First-principles data

* Ba$_{2}$IrSiC$_{6}$ (space group P-6m2): DFT (r2SCAN) net moment 0.00 μB per atom
* NaLiZnSe2 (space group Amm2, orthorhombic): DFT (r2SCAN) energy of formation -1.15 eV per atom
* rhombohedral barium titanate: r²SCAN, harmonic lowest optical phonon at Γ (negative if imaginary) by r2SCAN 170 cm⁻¹, highest phonon at Γ without the LO shift by r2SCAN 541 cm⁻¹, lowest phonon among the waves that double the cell (negative if imaginary) by r2SCAN 99 cm⁻¹, most imaginary phonon (negative, or 0 if there is none) by r2SCAN 0 cm⁻¹, top of the phonon spectrum by r2SCAN 781 cm⁻¹, mean phonon frequency by r2SCAN 321 cm⁻¹ [experimental value: highest zone-centre phonon 522 cm⁻¹ (single crystal, Raman scattering)]
* Na3Sr3GaAs4 (space group P63mc): DFT (r2SCAN) energy of formation -1.01 eV per atom
* hexagonal lithium peroxide (space group P6$_{3}$/mmc): DFT (r2SCAN) shear modulus 57 GPa, Young's modulus 139 GPa
* FrLaO2 (space group P3121): hybrid DFT (HSE06) volume 27.7 Å³ per atom
* B2 LiAg, compare: structure: RPBE against the same structure energy in RPBE above the lower structure in its try's report -1 meV per atom
* Sr$_{2}$Cu$_{3}$O$_{5}$ (space group Cmmm): DFT (r2SCAN) width of the clear window above the lowest plasmon 0.00 eV, width of the hyperbolic range of photon energy 1.76 eV, chroma C* 6, lightness L* 57, redness a* 2, yellowness b* 6
* (PCl$_{4}$)(SeCl$_{5}$) (space group P4/nmm): r²SCAN+D4 calculated Kane energy of the transition across the least direct gap 0.00 eV
* Th$_{3}$Co$_{2}$IrBe$_{3}$ (space group P-62m): DFT (r2SCAN) energy of formation -0.27 eV per atom
* TlTa$_{2}$Se$_{4}$ (space group Imm2): DFT (r2SCAN) energy of formation -0.89 eV per atom
* LiCu2Be3 (space group P6/mmm): DFT-PBE density 4.05 g/cm³, energy above competing phases 116 meV/atom, cohesive energy 3.31 eV/atom, states at Fermi level 0.38 per eV per atom
* Ba$_{2}$BiTaO$_{6}$ (space group I4/m): DFT (r2SCAN) density 8.01 g/cm³, energy above competing phases 11 meV/atom, cohesive energy 5.91 eV/atom
* IClO4 (space group C2/c): r²SCAN+D4 field gradient Vzz at I 224.71 10²¹ V/m², asymmetry η of the gradient at I 0.04, frequency of ¹²⁷I's highest NQR line 1121.1 MHz
* barium tellurite (space group P2$_{1}$/m): DFT (r2SCAN) (remark: without LO-TO splitting) top optical phonon 748 cm⁻¹ [experimental value: highest zone-centre phonon 750 cm⁻¹ (infrared absorption)]
* HfSeS2 (space group P21/m): r²SCAN+D4 holes' least distance to the next band, among the states near their edge 0.13 eV, hole mass in the lightest direction 0.27 mₑ, hole mass in the heaviest direction 2.93 mₑ, holes' distance to the next band at their edge 0.28 eV, mean electron mass within the layers 0.25 mₑ
* lead(II) oxide (space group Ibam): DFT (r2SCAN) volume 20.7 Å³ per atom [experimental value: PbO (P4/nmm): volume 19.68 Å³/atom (77 K, diffraction)]
* MgCuSn (space group P4/nmm): PET-MAD, harmonic (on a structure that the potential relaxed and DFT didn't) lowest optical phonon at Γ (negative if imaginary) by a learned potential 49 cm⁻¹, highest phonon at Γ without the LO shift by a learned potential 226 cm⁻¹, lowest phonon among the waves that double the cell (negative if imaginary) by a learned potential 20 cm⁻¹, most imaginary phonon (negative, or 0 if there is none) by a learned potential 0 cm⁻¹, top of the phonon spectrum by a learned potential 242 cm⁻¹, mean phonon frequency by a learned potential 143 cm⁻¹
* MgTeO4 (space group Cmmm): DFT (r2SCAN) net moment 0.00 μB per atom
* Pt$_{3}$Ga$_{5}$Si (space group P3m1): DFT (r2SCAN) share of sunlight that a flat surface absorbs 25 %, plasmonic quality −ε1/ε2 at 633 nm 1.97, reflectance at 633 nm 79 %, transmittance of daylight through a film 10 nm thick 51 %, contrast of the reflectance between polarisations at 633 nm 2 points, ratio of the second-greatest to the greatest of the three principal plasma energies 1
* Pd$_{3}$PbH (space group Pm-3m): DFT (r2SCAN) energy of formation -0.23 eV per atom
* CaSi2H4I2 (space group C2/m): DFT (r2SCAN) electronic permittivity by r2SCAN 3.94
* Li$_{3}$Al$_{3}$SiCl$_{16}$ (space group P-43n): DFT (r2SCAN) calculated least direct gap 6.41 eV
* ordered YHf$_{0.5}$Zr$_{0.5}$Sb (space group P-4m2): DFT (r2SCAN) density 7.56 g/cm³, cohesive energy 5.13 eV/atom, states at Fermi level 0.719 per eV per atom